Computed values

| compound | symmetry | system | theory | remark | formation energy [eV per atom] | experiment |
|---|---|---|---|---|---|---|
| HfSiC2 | #26 | - | WC | doubtful: it includes the strain energy of another functional's geometry | -0.18 | - |
| NiCoVSi3 | #160 | - | r2SCAN | - | -0.42 | - |
| Hf2TaWSi2 | Pmn21 | 2 + 2 superlattice | r2SCAN | - | -0.74 | - |
| InNi2Cu2Sb | #44 | (1,1) superlattice | r2SCAN | - | 0.07 | - |
| ZnMgBa2N | #123 | - | PET-MAD-S 1.6 (machine-learned potential) | - | -0.38 | - |
| Cu3Ru3Ir2 | P-6m2 | 1 + 1 superlattice | vdW-DF-C09 | doubtful: it includes the strain energy of another functional's geometry | 0.24 | - |
| Mg2TaPd3 | P4/mmm | - | PBEsol | - | -0.55 | - |
| AlNiRu2 | #225 | - | RPA@PBEsol | doubtful: it includes the strain energy of another functional's geometry | -0.15 | - |
| cubic antiperovskite Ca3GeO | Pm-3m | - | LDA | doubtful: it includes the strain energy of another functional's geometry | -1.78 | - |
| Sn2NiAuCu | #156 | - | optPBE-vdW | doubtful: it includes the strain energy of another functional's geometry | -0.04 | - |
| W2HfN | #129 | - | PBEsol | - | -0.88 | - |
| IrFe3Ti2Hf2 | #99 | (2,2) superlattice | LDA | doubtful | -0.55 | - |
| SnIr4Sc2Ge | #129 | (2,2) superlattice | r2SCAN | - | -0.73 | - |
| Cu2SnIn | #164 | (4,4) superlattice | optPBE-vdW | doubtful: it includes the strain energy of another functional's geometry | 0.03 | - |
| Nb5V5Cr2 | Pmmm | 1 + 1 superlattice | PBEsol | - | 0.08 | - |
| Ga2Zn2O5 | #160 | - | r2SCAN | - | -1.87 | - |
| Bi2Sn2InTl | #6 | (1,1) superlattice | PET-OMAD-S (machine-learned potential) | - | 0.02 | - |
| Cu2AuNiPt2Fe2 | #115 | (2,2) superlattice | PBEsol | - | -0.08 | - |
| NiTa2ZrSi4 | #6 | - | PBEsol | - | -0.50 | - |
| PtNiCo4 | #11 | (4,4) superlattice | PBEsol | - | -0.02 | - |
| CaYSeS | P4mm | 2 + 2 superlattice | PBEsol | - | -2.05 | - |
| AuHgCuLa | #38 | (1,1) superlattice | PBEsol | - | -0.39 | - |
| Pb3SnSe4 | C2/m | - | PBEsol | - | -0.51 | - |
| NbNi2 | Fd-3m | - | TM | doubtful: it includes the strain energy of another functional's geometry | -0.19 | - |
| TiS2 | P63/mmc | - | RPA@r2SCAN | - | -1.34 | TiS2 (P-3m1): formation enthalpy -407 kJ/mol, or -1.406 eV/atom (powder, thermochemical tables of Kubaschewski et al.) |
| Ag2InGaO4 | P2/m | 1 + 1 superlattice | r2SCAN+D4 | doubtful: it includes the strain energy of another functional's geometry | -1.36 | - |
| LaYC4 | P4/nmm | 2 + 2 superlattice | PET-OMat-S (machine-learned potential) | - | -0.24 | - |
| Ni3Ir | #44 | - | r2SCAN | - | 0.04 | - |
| BaCaMg4Sb4 | Cmmm | 1 + 1 superlattice | r2SCAN+D3(BJ) | - | -0.79 | - |
| Ag2Mg2AsP | #99 | (1,1) superlattice | AM05 | doubtful: it includes the strain energy of another functional's geometry | -0.28 | - |
| Y2C3N6 | C2/m | - | LDA | doubtful: it includes the strain energy of another functional's geometry | -1.08 | - |
| SnZrSe2S2 | #5 | (1,1) superlattice | PBEsol | - | -0.65 | - |